Relaxed structures from a DFT study of ZnO (P63mc) with Pb on 6.25% of the Zn sites (2.6×10²¹ cm⁻³); periodic array of neutral dopants, at the undoped r2SCAN lattice

They can include metastable forms, forms that only their symmetry keeps from distorting, and reference structures, such as a clean host or a free molecule. Many lattices were held, and may come from another functional.

A doped cell (PbZn15O16), relaxed in r2SCAN on the undoped crystal's lattice:
{"group": "P3m1", "cell": {"a": 6.471, "c": 10.423}, "sites": [["O", "1b", "1/3", "2/3", 0.4324], ["O", "1b", "1/3", "2/3", 0.945], ["O", "1c", "2/3", "1/3", 0.255], ["O", "1c", "2/3", "1/3", 0.681], ["O", "3d", 0.1645, 0.3289, 0.187], ["O", "3d", 0.1706, 0.3412, 0.6893], ["O", "3d", 0.31, 0.155, 0.9243], ["O", "3d", 0.3216, 0.1608, 0.4492], ["Pb", "1c", "2/3", "1/3", 0.0199], ["Zn", "1b", "1/3", "2/3", 0.2436], ["Zn", "1b", "1/3", "2/3", 0.7551], ["Zn", "1c", "2/3", "1/3", 0.486], ["Zn", "3d", 0.1645, 0.329, 0.9965], ["Zn", "3d", 0.1708, 0.3416, 0.5023], ["Zn", "3d", 0.32, 0.16, 0.2616], ["Zn", "3d", 0.3335, 0.1668, 0.7362]]}
